Computed values

1. LaNaOS (P4/nmm, tetragonal): MACE-MPA-0 (machine-learned potential) bulk modulus 60 GPa
2. Pt3In (Pm-3m, cubic), fixed Pt3Ag cell: DFT (LDA) bulk modulus 304 GPa
3. NaNbO3 (Pm-3m): MACE-MPA-0 (machine-learned potential) bulk modulus 175 GPa [observed: NaNbO3 (Pbcm): bulk modulus 157.5 GPa (298 K)]
4. Fe2Co3Pd3 (Pmmm, orthorhombic): EAM (force field) bulk modulus 177 GPa
5. HfN (Fm-3m, cubic), fixed TiN cell: DFT-PBEsol bulk modulus 653 GPa [observed: unstrained HfN (rock salt, Fm-3m): bulk modulus 306 GPa]
6. TaV2CN2 (Amm2): MACE-MPA-0 (machine-learned potential) bulk modulus 329 GPa
7. hcp Al (P63/mmc): SevenNet-l3i5 (machine-learned potential) bulk modulus 74 GPa [observed: Al (Fm-3m): bulk modulus 70 GPa (approximate)]
8. Al3BSb2As2 (Pmm2): DFT (LDA) bulk modulus 73 GPa
9. Pt: DFT-PBE bulk modulus 253 GPa [observed: bulk modulus 278.3 GPa (298 K, isothermal)]
10. TiGeSiN4 (Pm, monoclinic): PET-OMAD-S+D3(BJ) (machine-learned potential) bulk modulus 109 GPa
11. rutile SnO2 (P4_2/mnm, tetragonal): DFT (LDA) bulk modulus 207 GPa [observed: bulk modulus 212.3 GPa (single crystal, 298 K, ultrasonic pulse superposition)]
12. AuO2 (I41/amd): MACE-MPA-0 (machine-learned potential) bulk modulus 108 GPa